compound, symmetry, case, theory, remark, computed smallest direct gap [eV], measured
YScN₂(010) surface, C2/m, 8.3 Å film, HSEsol, -, 1.157, -
tetradymite (Bi₂Te₂S), -, "sheet, 2 layers", r²SCAN, -, 0.934, "bulk Bi2Te2S (R-3m): band gap 0.22 eV (polycrystal, from the Seebeck coefficient against temperature)"
GeSb2Te4, R3m, "sheet, 1 layer", LDA, -, 0.542, -
Hg₂MgSTe₂, Imm2, -, r²SCAN, -, 0.300, -
In₃P₂As, Imm2, -, HSE, -, 0.897, -
Sb2Te3, Pnma, "sheet, 1 layer", LDA, -, 0.784, -
zinc monoxide(110) surface, F-43m, 8.0 Å film, TPSS, -, 1.315, "bulk ZnO (zinc blende, F-43m): band gap 3.27 eV"
AuBr, P42/ncm, "sheet, 3 layers", r²SCAN+D3(BJ), -, 1.972, -
rutile-type zirconium(IV) oxide(100) surface, -, 9.7 Å film, HSE, -, 5.593, "bulk ZrO2 (monoclinic, P21/c): smallest direct gap 5.3 eV (electron energy loss spectroscopy)"
rhombohedral lanthanum oxide fluoride, R-3m, -, PBEsol+D3(BJ), -, 4.285, -
Hf₂Sn₂S₃Se₅, Cm, -, rev-vdW-DF2, -, 1.081, -
Sn₃S₂Se₄, R3, "sheet, 2 layers", LDA, -, 0.948, -
AlBN₂, R3m, -, HSE, -, 5.320, -
KAlMo2O8, P-3m1, "(10-10) surface, 9.7 Å film", HSE06@PBE, -, 2.180, -
Bi₂PCl₂I, Pmn2₁, -, HSE, -, 1.610, -
PbCdSeTe(11-20) surface, R3m, 8.7 Å film, revTPSS, -, 1.931, -
Cd₂AsPSe₆, R3, "sheet, 2 layers", HSE06@PBE, -, 1.845, -
β-PtI2, P21/c, "(010) surface, 8.5 Å film", GGA-PBEsol, -, 0.718, -
trilithium antimonide(11-20) surface, P6₃/mmc, 4.6 Å film, PBE+D3, -, 0.846, "Li3Sb (Fm-3m): smallest direct gap 3.1 eV (film, optical)"
4H-germanium(0001) surface, -, "20.0 Å film, hydrogen-capped", LAK, -, 0.562, -
SrLi₄CTe(11-20) surface, R3m, 4.3 Å film, HSE, "doubtful: the cells may differ in a second way, such as a distortion that only some of them made, so their differences needn't come from the stated change", 0.859, -
MgCdZn2S4, P3m1, "(11-20) surface, 9.8 Å film", HSE, -, 3.574, -
ordered In₀.₅Al₀.₅N(11-20) surface, P3m1, 5.0 Å film, PBE0@PBE, -, 2.516, "In0.5Al0.5N (alloy, wurtzite, P63mc): optical gap 2.56 eV (film, sputtered on sapphire, degenerate n-type 10^20-10^21 cm-3, Burstein-Moss shifted)"
Cd2SeTe, P3m1, "(11-20) surface, 6.7 Å film", HSE06@PBE, -, 2.441, -
CaMgH₄(100) surface, P2₁/m, 17.3 Å film, HSE06+D3(BJ), -, 4.084, -
stishovite (silicon(IV) oxide), -, "(110) surface plane, 8.9 Å film", GGA-PBEsol, -, 3.583, "bulk SiO2 (P42/mnm): optical gap 8.75 eV (single crystal, 290 K, optical absorption threshold)"
ordered Mg₀.₅Cd₀.₅O(110) surface, P4/mmm, 9.2 Å film, HSE06@PBE, -, 3.331, -
In2Ga3P5, R3m, "(11-20) surface, 5.9 Å film", GGA-PBEsol, -, 0.652, "Ga0.6In0.4P (alloy, F-43m): band gap 1.85 eV (approximate; 30-35 nm film made by In ion implantation of GaP(111) and annealing)"
3R-molybdenum(IV) selenide, -, "sheet, 4 layers", rev-vdW-DF2, -, 1.347, "bulk MoSe2 (P63/mmc): smallest direct gap 1.57 eV (300 K, A exciton transition energy, exciton binding not added)"
CdZn₂Se₃(010) surface, Imm2, 12.5 Å film, PBE0@PBE, -, 2.880, -
Ge₂BiSbTe₅, Cm, -, HSE, -, 0.338, -
InGa₃Se₂S₂, Pm, -, HSE06@PBE, -, 1.708, -